Computed values

ThRuGe$_{2}$ (space group Cmcm) was studied in r²SCAN, where its volume per atom equals 19.9 Å³ per atom.

Si(BO$_{3}$)Cl (space group P2$_{1}$) was studied in r2SCAN+rVV10, where its volume per atom equals 16.0 Å³ per atom.

dimercury sulfate (space group P2/c) was studied in HSE06+D3, where its volume per atom equals 16.8 Å³ per atom. When it is measured, the volume is 16.59 Å³/atom (295 K, diffraction).

La$_{2}$RuIr (space group I4/mmm) (ISPIN = 1) was studied in r2SCAN+rVV10, where its volume per atom equals 22.3 Å³ per atom.

Within r²SCAN, melilite-type Ca$_{2}$ZnGe$_{2}$O$_{7}$ is found to have a volume per atom of 13.6 Å³ per atom. Experiment gives it a volume of 13.66 Å³/atom (diffraction).

Within r²SCAN, ThZr$_{2}$W$_{3}$Re$_{3}$ (space group P$\bar{3}$m1) is found to have a volume per atom of 18.8 Å³ per atom.

Within r²SCAN, Sc$_{2}$Co$_{2}$Ga$_{10}$H (space group Fmm2) (ISPIN = 1) is found to have a volume per atom of 15.0 Å³ per atom.

Within HSE06+D3, CdGa2S4 (space group P-4m2) is found to have a volume per atom of 22.2 Å³ per atom. Measurements on CdGa2S4 (I-4) find a volume of 22.37 Å³/atom (diffraction).

Within r2SCAN+rVV10, niobium(IV) oxychloride (space group C2/m) is found to have a volume per atom of 20.0 Å³ per atom.

Mn2CoGe2 (space group P-6m2) was studied in r²SCAN, where its volume per atom equals 14.6 Å³ per atom.

GeTe (space group P63mc) was studied in r2SCAN+rVV10, where its volume per atom equals 29.2 Å³ per atom. Measurements on GeTe (Fm-3m) find a volume of 26.81 Å³/atom (diffraction).

K2NiF4-type caesium tetrachlorocadmate (space group I4/mmm) was studied in r²SCAN, where its volume per atom equals 34.0 Å³ per atom. Experimentally, it has a volume of 33.36 Å³/atom (diffraction).

Hf2N2Te (space group Immm) was studied in r2SCAN+rVV10, where its volume per atom equals 18.9 Å³ per atom.

chromium dichloride (space group C2/m) was studied in r2SCAN+rVV10, where its volume per atom equals 22.4 Å³ per atom. In experiments on CrCl2 (Pnnm), the volume is 22.88 Å³/atom (diffraction).

GeS2 (space group P42/nmc) was studied in r2SCAN+D4, where its volume per atom equals 22.4 Å³ per atom. Measurements on GeS2 (I-42d) find a volume of 22.88 Å³/atom (diffraction).

Within r2SCAN+rVV10, alpha-quartz germanium(IV) oxide is found to have a volume per atom of 13.2 Å³ per atom. When GeO2 (P3121) is measured, the volume is 13.54 Å³/atom (298 K, diffraction).